First-principles data

[r2SCAN+U] Au4WO5 in I-4: theoretical minimum direct band gap = 1.70 eV
[HSE06] aluminum orthovanadate in I41md: theoretical minimum direct band gap = 2.12 eV
[HSE06] In2O3 in Pbcn: theoretical minimum direct band gap = 2.48 eV, theoretical Eg (with SOC) = 2.48 eV [experimental value: In2O3 (bixbyite, Ia-3): band gap = 2.7 eV (indirect, from optical absorption, approximate); In2O3 (cubic, Ia-3): band gap = 2.8 eV]
[HSE06] LBO (LBO): theoretical minimum direct band gap = 8.35 eV [experimental value: band gap = 7.75 eV (298 K, direct)]
[HSE06] CsKI2 in P4/mmm: theoretical minimum direct band gap = 4.78 eV
[HSE06] RbH in P63/mmc: theoretical minimum direct band gap = 3.77 eV [experimental value: RbH (Fm-3m): band gap = 4.91 eV (powder, optical transmission)]
[r2SCAN+U] NiPtRh2O6 in R3: theoretical minimum direct band gap = 1.16 eV
[HSE06] monoclinic GaTe in C2/m: theoretical minimum direct band gap = 1.70 eV [experimental value: band gap = 1.66 eV (monoclinic layered, photoluminescence)]
[r2SCAN+rVV10] In5AsSe9 in P63cm: theoretical minimum direct band gap = 1.23 eV
[HSE06] TlNbO2Br2 in Amm2: theoretical minimum direct band gap = 3.15 eV
[HSE06] CaAgCdO3 in P-1: theoretical minimum direct band gap = 0.82 eV, theoretical Eg (with SOC) = 0.68 eV
[HSE06] PbHfSe3 in Pnma: theoretical minimum direct band gap = 1.57 eV
[HSE06] MgAs4 in P41212: theoretical minimum direct band gap = 1.50 eV
[HSE06] Ba3Tm4O9 in R32 (remark: 4f levels left out): theoretical minimum direct band gap = 4.86 eV, theoretical Eg (with SOC) = 4.84 eV
[r2SCAN] Be2SiCN4 in I-42m: theoretical minimum direct band gap = 3.51 eV
[r2SCAN+rVV10] Cd3O2Se in Pnma, spin-restricted: theoretical minimum direct band gap = 0.64 eV